Calculated properties

| compound | symmetry | system | measured | functional | remark | result |
|---|---|---|---|---|---|---|
| Ba3Ir2O9 | R-3c | temperature: 300, mass of: Ba, mass: 300.0 | - | Boltzmann equation in r2SCAN, with Ba's mass set to 300 | without scattering by spins | average lattice thermal conductivity at 300 K (BTE, r2SCAN) with the atomic mass of one element changed 1.56 W/m·K; phonon thermal conductivity κph in the highest-κ direction at 300 K, from the Boltzmann equation with r2SCAN and a modified mass for one element 1.61 W/m·K; κ_lat along the lowest-conductivity axis (T = 300 K, BTE, r²SCAN, mass of one atomic species changed) 1.46 W/m·K; ratio of κph along the most conductive direction to that along the least conductive at 300 K with one element assigned a different mass (Boltzmann transport, r²SCAN meta-GGA) 1.10; r2SCAN BTE isotope-pure κph at T = 300 K, averaged over directions, with one element assigned a different mass 1.57 W/m·K; a-axis lattice thermal conductivity κ_lat at 300 K with mass substitution on one element (r2SCAN, phonon BTE) 1.61 W/m·K |
| Y2Mo3O12 | Pba2 | - | - | r2SCANh | - | optical permittivity ε_opt 3.14 |
| Hg2BeTe3 | Cmc21 | temperature: 300 | - | Boltzmann equation in PET-MAD, on a structure that the potential relaxed and DFT didn't | - | κC/(κP + κC) at 300 K (phonon BTE, ML potential) 7.59 %; four-phonon scattering fraction for heat-carrying phonons at 300 K (BTE, MLIP) 23.2 %; phonon mean-free-path at a normalised accumulated thermal conductivity of 0.5 at 300 K (Peierls–Boltzmann equation, ML interatomic potential) 74.9 nm; BTE-calculated a-axis lattice thermal conductivity κL at T = 300 K using a machine learning potential (MLP) 0.70 W/m·K; κL along b at 300 K (BTE, MLIP) 1.08 W/m·K; c-axis phonon thermal conductivity κph at T = 300 K (Boltzmann transport equation, MLFF) 1.14 W/m·K |
| V3WAl2C2 | P3m1 | - | - | phonons alone in r2SCAN, at 300 K | - | electron mean free path λ at 300 K (r2SCAN) 6.9 nm |
| CuIn5Se4S4 | C2 | temperature: 600, bands: hse06, carriers: electrons, doping: 19 | - | derived from AMSET without the carriers' screening of phonons (r2SCAN's bands fitted to HSE06's, with spin-orbit coupling), and from the phonons' Boltzmann equation (r2SCAN) | - | maximum n-type thermoelectric figure of merit at 600 K (κL scaled from 300 K) 0.128 |
| Rb2SiS3 | C2/m | - | volume = 29.48 Å³/atom (296 K, diffraction) | r2SCAN+rVV10 | - | volume 29 Å3/atom |
| Sr3GeO5 | P4/ncc | (102) surface | - | r²SCAN | - | surface energy γ 0.9 J/m2 |
| BaHgSn | P63/mmc | - | - | r2SCAN+rVV10, with independent particles | - | 248 nm k value of the film 2.02; refractive index n of the film at 248 nm 1.66 |
| α-Ga2O3 | R-3c | - | - | r2SCAN+U | - | magnetic moment 0.0 Bohr magnetons per atom |
| Sc2Mo | P4/nmm | - | - | GGA-PBEsol | - | mass density 5.04 g/cm³; energy relative to competing phases 26 meV/atom; electronic density of states at the Fermi level N(EF) 1.33 per eV per atom |
| BaH(OH) | P4/nmm | - | - | r²SCAN | - | Debye sound velocity 2.53 km s⁻¹; fastest elastic wave speed in any crystal direction 5.04 km s⁻¹; lowest elastic wave velocity along any direction 1.82 km s⁻¹; polycrystalline acoustic impedance 19.1 MRayl; κ_min (Cahill, 300 K) 0.78 W/m·K |
| Y3Pd2 (11-20) surface | R-3 | - | - | LDA | - | E_vac − EF 3.1 eV |